Computed values

When MnP-type iridium monosilicide (10 GPa) is calculated with DFT-LDA, the calculated band gap is 0.00 eV.
We ran RPBE on hexagonal C2NbTa (No. 187) and found that its calculated band gap is 0.00 eV.
We ran GFN1-xTB (tight binding) on orthorhombic GeSi3 (No. 63) (+3% axial strain in the [001] direction) and found that its calculated band gap is 0.21 eV.
When Co2NiSi6 (P-3m1) (-1.2% biaxial strain in the (0001) plane) is calculated with DFT (PBEsol), the calculated band gap is 0.00 eV.
When orthorhombic Mg3Te4Zn (No. 65) (+1.5% axial strain in the [001] direction) is calculated with HSE06@PBE, the calculated band gap is 0.72 eV.
We ran rSCAN on tetragonal CdNaO2 (No. 123) and found that its calculated band gap is 0.00 eV.
When tetragonal GaNaSe2 (No. 140) is calculated with HSE06@PBE, the calculated band gap is 2.43 eV.
When an atomically thin sheet of tantalum disulphide (TaS2) (ε_biax = +3.2% in plane) is calculated with DFT (PBE), the calculated band gap is 0.00 eV.
We ran DFT (r2SCAN) on an atomically thin sheet of tungsten(IV) telluride (WTe2) (-1.6% in-plane uniaxial strain perpendicular to the shortest lattice vector) and found that its calculated band gap is 1.36 eV.
We ran B3LYP on tetragonal BaO6SrTiZr (No. 82) and found that its calculated band gap is 4.39 eV.
We ran DFT (r2SCAN) on HfZrS4 (P2/m) (+4.5% shear strain between [010] and [100]) and found that its calculated band gap is 0.98 eV.
We ran GW (G0W0@PBE) on tetragonal Al3As2P (No. 119) (-0.75% axial strain in the [100] direction) and found that its calculated band gap is 2.09 eV.
We ran DFT-LDA on defect stannite zinc indium selenide and found that its calculated band gap is 0.65 eV. In experiments on ZnIn2Se4 (I-42m), the band gap is 1.82 eV (film, 293 K, optical absorption).
When hexagonal Mo3N4Ti (No. 187) is calculated with LAK, the calculated band gap is 0.00 eV.
We ran LAK on rutile vanadium(IV) oxide (No. 136) and found that its calculated band gap is 0.00 eV. Experiment gives VO2 (monoclinic M1, P21/c) a band gap of 0.6 eV.
We ran MS2 on tetragonal AlP2Sb (No. 115) and found that its calculated band gap is 0.00 eV.
We ran DFT (PBE) on La2ScAlO6 (P4/mmm) (at 4 GPa) and found that its calculated band gap is 3.04 eV.
We ran HSE06@PBE on tetragonal HfO8Si2Sn (No. 119) and found that its calculated band gap is 4.41 eV.
We ran DFT-LDA on tetragonal CaO6PbZr2 (No. 121) and found that its calculated band gap is 3.27 eV.
When rocksalt rubidium chloride is calculated with GW (G0W0@LDA), the calculated band gap is 7.75 eV. In experiments on RbCl (Fm-3m), the band gap is 8.2 eV (NaCl type).
We ran DFT (r2SCAN) on tetragonal As4In5P (No. 119) (+1.5% axial strain in the [110] direction) and found that its calculated band gap is 0.19 eV.
We ran DFT (r2SCAN) on hexagonal C2Mo3Si (No. 194) and found that its calculated band gap is 0.00 eV.
When trigonal InN2Sc (No. 156) (3 GPa) is calculated with RPBE, the calculated band gap is 1.42 eV.
When cubic Ba2O6PaY (No. 225) (2.5 GPa) is calculated with hybrid DFT (HSE06), the calculated band gap is 5.55 eV.